DFT results

Within AM05, A15 triniobium aluminide (+1% (110) biaxial strain) is found to have a V/N of 17.2 Å3/atom. Fe4Ni3 [No. 71] (-2.4% (001) biaxial strain) was studied in MEAM (force field), where its strain energy per atom equals 15.31 meV/atom and its avg. in-plane stress (+ = tension) equals -9.057 GPa. Within DFT-PBEsol, rock-salt chromium mononitride (remark: not the ground state) is found to have a V/N of 8.3 Å3/atom. When it is measured, the volume is 8.92 Å³/atom (diffraction). rutile SnO2 [P42/mnm] (started as Imma) was studied in rigid-ion Morse (force field), where its V/N equals 12.0 Å3/atom. As measured, SnO2 (P42/mnm) has a volume of 11.92 Å³/atom (diffraction). iron(II) selenide (FeSe) [No. 129] (constrained to the FeTe lattice) was studied in r2SCAN+rVV10 (remark: without LO-TO splitting), where its highest-frequency Γ mode without LO–TO splitting equals 344 1/cm. Within DFT-PBEsol, FeGeSi [No. 69] is found to have a mean density of states in a window of roughly ±0.4 eV centred on EF of 0.465 states/eV per atom and a maximum spin magnetic moment on a single atom of 1.106 μB. Cr2WHfN4 [No. 156] (-1% (0001) biaxial strain) was studied in DFT-PBE (remark: doubtful), where its mean density of states in a window of roughly ±0.4 eV centred on EF equals 0.520 states/eV per atom. PtNiAl3 [P3m1] was studied in DFT-PBE, where its a equals 4.146 angstrom, its lattice constant c equals 5.086 angstrom, its crystallographic density Dx equals 7.342 g/cm^3, its mean nearest-neighbour (NN) spacing equals 2.489 angstrom, its smallest first-neighbour distance of aluminum equals 2.461 angstrom and its longest Al–neighbour distance in the first coordination sphere equals 3.083 angstrom. MgCdSn2O6 [Pmn21] was studied in DFT-PBEsol, where its formation energy from the elements equals -1.81 eV per atom. Within DFT-PBE, Cd4Hg2S5Te [No. 156] (remark: doubtful: the k-mesh, or the interpolation on it, may be too coarse) is found to have a polycrystalline shear wave velocity of 1.519 km/s and an elastic Debye temperature θD of 168.4 K. CdCoO2 [Pmmm] (at 4.5 GPa) was studied in DFT-PBE, where its longest O–neighbour distance in the first coordination sphere equals 2.270 angstrom and its ΔV/V0 equals -2.870 %. Within DFT-PBEsol, Pt3PO4F3 [No. 146] is found to have an electron effective mass of 0.80 m₀. Within rSCAN, ScY2InO6 [No. 146] (remark: doubtful: it includes the strain energy of another functional's geometry) is found to have a formation energy from the elements of -3.39 eV per atom. Within DFT-PBEsol, IrRhPd2 [No. 12] (-3% [001] uniaxial strain) is found to have a longest Pd–neighbour distance in the first coordination sphere of 2.753 angstrom and an average transverse strain of 0.990 %. TaSi4C5 [No. 44] was studied in GFN1-xTB (tight binding), where its calculated VBM–CBM gap equals 0.00 eV. Within DFT-PBE, MgBe2P2 [No. 164] is found to have a minimum optical phonon frequency ω_min at the Γ point (imaginary modes negative) of 160.1 1/cm, an average high-frequency dielectric constant of 9.617, a long-wavelength index of refraction (isotropic average) of 3.101 and an optical birefringence (extraordinary minus ordinary) of 0.051. MgZnO2 [No. 115] was studied in HSEsol, where its calculated VBM–CBM gap equals 3.58 eV. Experimentally, Mg0.5Zn0.5O (alloy) has a band gap of 4.5 eV (film). Within DFT-PBEsol, Y2ScGaN4 [Cm] is found to have an electron effective mass of 0.30 m₀. strontium lanthanum gallate (SrLaGaO4) [No. 107] (-0.5% (100) biaxial strain) was studied in DFT-PBE, where its V/N equals 13.7 Å3/atom. Al2TaNbO8 [No. 3] was studied in MACE-MPA-0 (machine-learned potential) (remark: without LO-TO splitting), where its highest-frequency Γ mode without LO–TO splitting equals 797 1/cm. Within rVV10, LuSnPBr [No. 160] (-0.75% [0001] uniaxial strain) is found to have a mean density of states in a window of roughly ±0.2 eV centred on EF of 0.609 states/eV per atom, a ⟨vF⟩ of 2.415 10⁵ m/s, a strain energy per atom of 0.171 meV/atom and an applied uniaxial stress (σ > 0 for tension) of -0.267 GPa. GeZn5O6 [No. 156] was studied in SevenNet-0 (machine-learned potential), where its minimum optical phonon frequency ω_min at the Γ point (imaginary modes negative) equals -28.03 1/cm. Within DFT (LDA), HfGeN2 [No. 123] is found to have a formation energy from the elements of -0.84 eV per atom. YFe2 [No. 194] (spin polarization neglected) was studied in DFT-PBE, where its mean density of states in a window of roughly ±0.4 eV centred on EF equals 1.719 states/eV per atom. Within DFT-PBEsol, Ag3Zn3InSn [No. 6] is found to have a V/N of 18.3 Å3/atom. Within PBE+D3(BJ), VMoSe3S [No. 156] is found to have a crystallographic density Dx of 6.117 g/cm^3, a mean nearest-neighbour (NN) spacing of 2.458 angstrom, an a of 3.245 angstrom, a lattice constant c of 12.38 angstrom and a ⟨d⟩ from the V site to its 6 NNs of 2.468 angstrom. B1 yttrium monoselenide was studied in DFT-PBE (remark: without LO-TO splitting), where its highest-frequency Γ mode without LO–TO splitting equals 200 1/cm. WMoS3Se [P3m1] was studied in PBE+D3(BJ), where its V/N equals 17.9 Å3/atom. Within GLLB-SC, TiSi2C3 [No. 156] (-4.5% (0001) biaxial strain, out-of-plane dimension fixed) is found to have a directional harmonic mean hole mass ⟨1/mh*⟩⁻¹ of 0.859 m₀. Within DFT-PBE, LaNiAg [P-62m] is found to have a crystallographic density Dx of 7.961 g/cm^3, a mean nearest-neighbour (NN) spacing of 2.836 angstrom, an a of 7.394 angstrom, a lattice constant c of 4.037 angstrom and a ⟨d⟩ from the Ag site to its 12 NNs of 3.091 angstrom. GaSe [P63/mmc] (+3% biaxial strain in the (11-20) plane) was studied in rev-vdW-DF2, where its V/N equals 22.5 Å3/atom. Experiment gives unstrained GaSe (P-6m2) a volume of 24.14 Å³/atom (diffraction). PtPd [No. 166] was studied in EAM (force field), where its V/N equals 14.8 Å3/atom.